Calculated properties

1. NbCo3 in Fmmm: MACE-MPA-0 (machine-learned potential) average volume per atom 12 Å³/atom
2. MoCo4Rh2Ga in P4/mmm, #123: SevenNet-l3i5 (machine-learned potential) stiffness matrix element C44 111.3 GPa, highest Γ-point phonon frequency of the simulation cell 247.8 1/cm, ΔH_mix relative to MoRh6Ga (P4/mmm) and MoCo6Ga (P4/mmm) 17.82 meV per atom, νH 0.311, polycrystalline longitudinal sound velocity 4.917 km/s, transverse wave speed cT in a polycrystalline solid 2.574 km/s
3. LiZnP in F-43m: LDA calculated energy gap 1.1 eV; vs experimental value: band gap = 2.12 eV (95 K)
4. ordered ZnS0.25Se0.25Te0.5 in Amm2, #38: LDA (remark: without LO-TO splitting) maximum zone-center phonon frequency (no LO-TO splitting) 282 1/cm